Task: estimate the PBEsol result for Bi1 Lu2 Sb1 in R-3m.
Answer: ΔE_f -0.89 eV per atom

Q: What does PET-OMAD-S+D3(BJ) (machine-learned potential) give for B2 N1 P1 in Cmm2 (3 GPa)?
A: The wavenumber of the lowest-lying optical phonon at the Brillouin zone centre (negative if imaginary) is -100.1 cm⁻¹.

Q: What does PBEsol give for CdCu4O5 in Cm?
A: The atomic volume is 11.8 Å³/atom.

Task: estimate the PBEsol result for Na2 O3 Sn1 in Cmcm (remark: doubtful).
Answer: hole effective mass (harmonic mean over directions) 2.888 m0

Q: What does PET-OMAD-S (machine-learned potential) give for Ge2 Nb1 in I4/mmm (Immm starting geometry)?
A: The ΔE (vs. Fddd phase) is 81.72 meV atom⁻¹.

Task: estimate the TPSS result for Cs2AgSbCl6 double perovskite in Fm-3m.
Answer: atomic volume 31.6 Å³/atom
Experimentally, it has a volume of 30.32 Å³/atom (213 K, diffraction).

Q: What does PBE give for Cd1 Ce2 Pb1 Pt2 in Cm ((001) biaxial strain, ε = +4.5%)?
A: The magnetic moment is 0.24 Bohr magnetons per atom.

Q: What does PBE give for alpha-FeSO4 in Cmcm (-2.4% uniaxial strain along [100])?
A: The magnetic moment is 0.67 Bohr magnetons per atom.